Simulation summary

1. AuSbO2 (P4mm, no. 99): LDA (remark: doubtful: the gap is so narrow that the bands may be crossed or inverted) computed lowest direct bandgap 0.432 eV
2. GaAl3N4 (Pm): PBE0@PBE computed lowest direct bandgap 5.366 eV; vs observed: Al0.75Ga0.25N (alloy, wurtzite, P63mc): band gap = 5.25 eV (film, 300 K, deep-UV photoluminescence)
3. zinc-blende aluminum monophosphide, -0.8% biaxial strain in the (110) plane: GW (G0W0@LDA) computed lowest direct bandgap 3.857 eV; vs observed: unstrained AlP (F-43m): smallest direct gap = 3.56 eV (300 K)
4. LaCuSTe (P21/c, no. 14), +1.5% biaxial strain in the (010) plane, other dimensions held: HSEsol computed lowest direct bandgap 1.059 eV
5. KNCO (R3m, no. 160): HSE06@PBE computed lowest direct bandgap 6.055 eV
6. W5S6Se4 (Cm), -2.4% biaxial strain in the (001) plane, other dimensions held: HSE06@PBE computed lowest direct bandgap 1.877 eV
7. InAlPAs (Pmm2, no. 25), +1.2% biaxial strain in the (001) plane: PBE0 computed lowest direct bandgap 2.221 eV
8. willemite-II trisilicon tetranitride: PBE0@PBE computed lowest direct bandgap 6.383 eV; vs observed: Si3N4 (γ, spinel, Fd-3m): band gap = 5.05 eV
9. ordered Ga0.75Al0.25P (Pmm2, no. 25), -2% uniaxial strain along [001]: PBE computed lowest direct bandgap 1.510 eV
10. ordered AlP0.75As0.25 (Amm2, no. 38), +2% biaxial strain in the (001) plane: HSE06@PBE computed lowest direct bandgap 1.996 eV
11. PbHgTe2 (P3m1, no. 156): PBEsol computed lowest direct bandgap 0.464 eV
12. K3NaLi4S4 (P-43m): r2SCAN computed lowest direct bandgap 3.215 eV
13. Na2Ge2Se5 (Cmcm, no. 63), -2.4% uniaxial strain along [010]: PBE computed lowest direct bandgap 1.596 eV
14. hexagonal boron nitride, +1.6% uniaxial strain along [11-20]: HSE06@PBE computed lowest direct bandgap 4.752 eV; vs observed: BN (hexagonal (layered), P63/mmc): smallest direct gap = 6.42 eV (film, 300 K, photocurrent excitation spectroscopy)
15. wurtzite indium mononitride: HSE06 computed lowest direct bandgap 0.745 eV; vs observed: band gap = 0.7 eV (300 K, direct)
16. yttrium oxide iodide (P4/nmm, no. 129): PBE+D3(BJ) computed lowest direct bandgap 3.637 eV
17. Bi2ScSbTe6, 2D sheet: HSE06 computed lowest direct bandgap 1.696 eV
18. GaBNP (P-6m2, no. 187): HSE06@PBE computed lowest direct bandgap 1.325 eV
19. KLaScTaO6 (P4mm): PBEsol computed lowest direct bandgap 2.014 eV
20. ordered In0.5Ga0.5S (P-6m2, no. 187), +4.5% biaxial strain in the (0001) plane: LDA computed lowest direct bandgap 0.150 eV
21. GeBi2Te4 (R3m), +1.5% biaxial strain in the (0001) plane: r2SCAN+rVV10 computed lowest direct bandgap 0.391 eV; vs observed: unstrained GeBi2Te4 (alloy, R-3m): band gap = 0.18 eV (10 K, photon-energy-dependent ARPES)
22. wurtzite copper monochloride (P63mc, no. 186), -0.5% biaxial strain in the (0001) plane: GFN1-xTB (tight binding) computed lowest direct bandgap 1.782 eV; vs observed: unstrained CuCl (zincblende, F-43m): band gap = 3.4 eV
23. CsLiZnF4 (P4/mmm): HSEsol computed lowest direct bandgap 7.005 eV
24. Cs2MgH2F2 (I4/mmm), -1.5% uniaxial strain along [001]: HSE06@PBE computed lowest direct bandgap 5.009 eV
25. Pb2ZrHfO6 (Cm, no. 8): HSE06@PBE computed lowest direct bandgap 4.100 eV
26. β-Ge3N4 (P63/m), started as P63: HSE06@PBE computed lowest direct bandgap 3.307 eV
27. TiSiO4 (Cmmm), -0.8% biaxial strain in the (010) plane: PBE computed lowest direct bandgap 1.065 eV
28. half-Heusler HfPdSn: HSE06 computed lowest direct bandgap 1.840 eV
29. ordered Ge0.25Si0.75O2 (Immm, no. 71), at 4 GPa: PBEsol computed lowest direct bandgap 3.987 eV
30. Pb3Ti2SnO9 (P4/mmm): HSEsol computed lowest direct bandgap 2.902 eV
31. bayerite (H3AlO3), -3% biaxial strain in the (100) plane, other dimensions held: GLLB-SC computed lowest direct bandgap 9.659 eV
32. SiO2 (P6422), +4.5% biaxial strain in the (0001) plane: PBE0@PBE computed lowest direct bandgap 8.234 eV; vs observed: unstrained SiO2 (P42/mnm): optical gap = 8.75 eV (single crystal, 290 K, optical absorption threshold)